Within MACE-MPA-0 (machine-learned potential), RbSn4P3O12 (F-43c, #219) is found to have a V/N of 19.3 Å^3/atom.
Within r²SCAN, In2AlAs2Sb (P3m1) is found to have a V/N of 28.7 Å^3/atom.
1T-tin disulfide was studied in PET-OMAD-S+D3(BJ) (machine-learned potential), where its V/N equals 21.0 Å^3/atom.
BST50 (Pmm2, #25) was studied in rigid-ion Morse (force field) (remark: doubtful), where its V/N equals 12.4 Å^3/atom.
Within PBEsol, SrCaBa2Zr4O12 (I4/mmm, #139) is found to have a V/N of 14.3 Å^3/atom.
HfMoN2 (P-6m2) was studied in PBE, where its V/N equals 10.9 Å^3/atom.
cubic magnesium stannide was studied in SevenNet-0 (machine-learned potential), where its V/N equals 26.4 Å^3/atom. When it is measured, the volume is 25.80 Å³/atom (diffraction).
Within rev-vdW-DF2, ordered Na0.75Li0.25Cl (Pm-3m, #221) is found to have a V/N of 21.4 Å^3/atom.
yttrium oxide (R-3c, #167) was studied in PBE, where its V/N equals 14.8 Å^3/atom. In the lab, Y2O3 (Ia-3) shows a volume of 14.87 Å³/atom (diffraction).
Within MACE-MPA-0+D3(BJ) (machine-learned potential), ordered Ga0.25Sc0.75N (Cmmm, #65) is found to have a V/N of 10.8 Å^3/atom.
Within PBE, TiTaRuCo (P4mm) is found to have a V/N of 14.7 Å^3/atom.
LaScY2O6 (R3) was studied in LDA, where its V/N equals 13.8 Å^3/atom.
Within PET-OMat-S (machine-learned potential), Ni3Al (Fm-3m) is found to have a V/N of 11.3 Å^3/atom.
Within MACE-MPA-0 (machine-learned potential), Sc3AlO6 (R3, #146) is found to have a V/N of 11.1 Å^3/atom.
Within PBEsol+D3(BJ), cubic gallium antimonide is found to have a V/N of 28.1 Å^3/atom.
Si5C3Sn2 (Imm2, #44) was studied in PET-MAD-S 1.6 (machine-learned potential), where its V/N equals 16.4 Å^3/atom.
Within PET-OMat-S (machine-learned potential), Y2ScInGa2N6 (Cm) is found to have a V/N of 12.5 Å^3/atom.
Within PET-OMat-S (machine-learned potential), chalcopyrite-type zinc silicon phosphide is found to have a V/N of 19.3 Å^3/atom.
ordered GeTe0.5S0.5 (P4/mmm, #123) was studied in MS2, where its V/N equals 22.9 Å^3/atom.
Ga6P5As (C2, #5) was studied in MACE-MPA-0 (machine-learned potential), where its V/N equals 21.3 Å^3/atom.
Within PBEsol, Ag10P2S8I3Cl (Cm, #8) is found to have a V/N of 22.2 Å^3/atom.
Within PBE+D3(BJ), Ce2TeI2 (R-3m, #166) is found to have a V/N of 35.6 Å^3/atom.
strontium hexaboride (Pm-3m, #221) was studied in PBE, where its V/N equals 10.5 Å^3/atom.
GST124 (R3m, #160) was studied in rVV10, where its V/N equals 32.8 Å^3/atom.